Simulation summary

Hf$_2$Ta$_3$WC$_6$ (Cm), ε$_{biax}$ = +1% in the (001) plane by DFT-PBE => density of electronic states g(E) within roughly 0.4 eV on either side of the Fermi level 0.317 states/eV per atom, strain energy 4.121 meV per atom, average in-plane stress (σ$_{xx}$ + σ$_{yy}$)/2 (tensile > 0) 5.845 GPa
Cu3SSe2 (Cmcm) by DFT-PBE => density of electronic states g(E) within roughly 0.4 eV on either side of the Fermi level 0.359 states/eV per atom, Voigt–Reuss–Hill shear modulus 21.83 GPa, Young's modulus (Voigt–Reuss–Hill average) 59.40 GPa, Poisson's ratio (Hill) 0.360, polycrystalline longitudinal sound velocity 4.250 km/s, isotropic aggregate V$_S$ 1.986 km/s
Ge3Si5C5Sn3 (P3m1), +2% uniaxial strain along [1-100], other dimensions held by revTPSS => density of electronic states g(E) within roughly 0.4 eV on either side of the Fermi level 0.154 states/eV per atom
TiV$_3$Co$_4$Si$_4$ (Pm), uniaxial [100] strain of -0.8% by DFT-PBEsol => density of electronic states g(E) within roughly 0.4 eV on either side of the Fermi level 0.766 states/eV per atom, strain energy 0.655 meV per atom, axial stress under uniaxial loading (tensile positive) -2.062 GPa
Bi2Se (P-3m1), +1.2% uniaxial strain along [11-20] by PBE+D3(BJ) (remark: doubtful) => density of electronic states g(E) within roughly 0.4 eV on either side of the Fermi level 0.446 states/eV per atom, strain energy 0.638 meV per atom
Mn$_3$PtN (R$\bar{3}$m), ε$_{biax}$ = +3% in the (10$\bar{1}$0) plane by DFT (LDA) => density of electronic states g(E) within roughly 0.4 eV on either side of the Fermi level 1.200 states/eV per atom, largest on-site spin moment 2.172 μB
ZrTiN$_2$ (P2/m), uniaxial [001] strain of -1.2% by DFT-PBEsol => density of electronic states g(E) within roughly 0.4 eV on either side of the Fermi level 0.372 states/eV per atom, strain energy 1.745 meV per atom, axial stress under uniaxial loading (tensile positive) -4.478 GPa
ZrMn$_6$Al$_3$As$_3$ (P$\bar{6}$m2) by WC => density of electronic states g(E) within roughly 0.4 eV on either side of the Fermi level 0.668 states/eV per atom, spin polarization around the Fermi energy 15.17 %, largest on-site spin moment 1.950 μB
LuMn$_6$Sn$_6$ (P6/mmm), at the lattice parameters of LuRe$_6$Sn$_6$ by DFT-PBEsol => density of electronic states g(E) within roughly 0.4 eV on either side of the Fermi level 0.637 states/eV per atom, spin polarization around the Fermi energy -18.66 %, largest on-site spin moment 2.433 μB; vs experiment: unstrained LuMn6Sn6 (P6/mmm): ordered moment 2.14 μB (for Mn, 2 K, neutron diffraction)
RuCoSn$_8$ (I$\bar{4}$c2) by vdW-DF-cx => density of electronic states g(E) within roughly 0.4 eV on either side of the Fermi level 0.462 states/eV per atom
TaSiC$_2$ (P3m1) by WC => density of electronic states g(E) within roughly 0.4 eV on either side of the Fermi level 0.299 states/eV per atom
NbMn$_2$ Laves phase by DFT-PBEsol => density of electronic states g(E) within roughly 0.4 eV on either side of the Fermi level 1.464 states/eV per atom, largest on-site spin moment 0.002 μB
ScTaIn$_2$ (Cmmm) by DFT-PBE => density of electronic states g(E) within roughly 0.4 eV on either side of the Fermi level 0.646 states/eV per atom
ZrNb$_7$N$_8$ (Cmmm) by WC => density of electronic states g(E) within roughly 0.4 eV on either side of the Fermi level 0.447 states/eV per atom
RuCoNi$_2$Ge$_4$ (Pm) by DFT-PBE => density of electronic states g(E) within roughly 0.4 eV on either side of the Fermi level 0.426 states/eV per atom
RuV$_2$NbO$_8$ (Cm), uniaxial [001] strain of +0.75% by DFT-PBEsol => density of electronic states g(E) within roughly 0.4 eV on either side of the Fermi level 0.355 states/eV per atom, spin polarization around the Fermi energy 40.44 %, largest on-site spin moment 0.722 μB, strain energy 0.280 meV per atom, axial stress under uniaxial loading (tensile positive) 1.233 GPa
Hf$_6$C$_5$N (C2/m) by optB88-vdW => density of electronic states g(E) within roughly 0.4 eV on either side of the Fermi level 0.143 states/eV per atom
Pd$_2$TeSe$_3$ (P2$_1$), -2.25% (010) biaxial strain, out-of-plane dimension fixed by DFT-PBEsol => density of electronic states g(E) within roughly 0.4 eV on either side of the Fermi level 0.540 states/eV per atom, strain energy 13.05 meV per atom, average in-plane stress (σ$_{xx}$ + σ$_{yy}$)/2 (tensile > 0) -5.134 GPa
TaNb$_2$N$_3$ (C2/m) by WC => density of electronic states g(E) within roughly 0.4 eV on either side of the Fermi level 0.384 states/eV per atom
Cu$_2$SnO$_4$ (Fd$\bar{3}$m) by DFT-PBE => density of electronic states g(E) within roughly 0.4 eV on either side of the Fermi level 0.878 states/eV per atom, largest on-site spin moment 0.002 μB
RuCu$_3$Al$_8$ (C222), ε$_{biax}$ = +1% in the (010) plane by DFT-PBE => density of electronic states g(E) within roughly 0.4 eV on either side of the Fermi level 0.403 states/eV per atom
CoWP (Pnma) by DFT-PBEsol => density of electronic states g(E) within roughly 0.4 eV on either side of the Fermi level 0.617 states/eV per atom
klockmannite CuSe by rev-vdW-DF2 => density of electronic states g(E) within roughly 0.4 eV on either side of the Fermi level 0.332 states/eV per atom
SrInGe (Pnma), +3% uniaxial strain along [100], other dimensions held by DFT-PBE => density of electronic states g(E) within roughly 0.4 eV on either side of the Fermi level 0.366 states/eV per atom, strain energy 5.239 meV per atom, axial stress under uniaxial loading (tensile positive) 1.865 GPa